| Formula | Space group | System | expt. | Theory | Remark | Result |
|---|---|---|---|---|---|---|
| WNbSi4 | Cmmm | - | - | DFT-PBE | - | average volume per atom 14.2 A^3/atom |
| Sn3S4Se2 | P-3m1 | under biaxial strain of +1.5% in the (0001) plane | - | PBE+D3(BJ) | - | CBM effective mass 0.35 m_e |
| Mg2Cd2Se3Te | P3m1 | - | - | PET-MAD-S 1.6 (machine-learned potential) | - | formation energy -1.02 eV per atom |
| Bi3SbSe6 | - | 2D sheet | - | rSCAN | doubtful | electron affinity (EA) 5.08 eV |
| MgSn4S3Se2 | Cm | - | - | SevenNet-0 (machine-learned potential) | - | K0 45 GPa |
| W2N | P-31m | - | - | DFT-PBE | - | average volume per atom 12.5 A^3/atom |
| Gd3Au3Ga8 | Immm | - | - | PBE+U | - | average volume per atom 19.5 A^3/atom |
| MgZnPI | - | 2D sheet, uniaxial ΔL/L0 = +2% along the in-plane direction orthogonal to a shortest lattice vector | - | HSE06@PBE | - | calculated Eg^dir 1.876 eV |
| Ga4TeSe3 | P3m1 | under biaxial strain of +1% in the (0001) plane | - | GW (G0W0@PBE) | - | calculated Eg^dir 0.875 eV |
| MoSSe | P-6m2 | under biaxial strain of -0.8% in the (0001) plane | MoSSe (P3m1): optical gap = 1.68 eV (film, 1 layer, photoluminescence) | DFT-PBEsol | - | calculated band-gap energy 0.74 eV |
| B2 CoFe | Pm-3m | +1% axial strain in the [111] direction | - | PET-OMat-S (machine-learned potential) | - | ΔE vs. the undeformed cell 1.043 meV per atom; σ (uniaxial, tension positive) 2.870 GPa |
| Li2TaNbO6 | R-3 | - | - | PBE0@PBE | - | calculated Eg^dir 5.586 eV |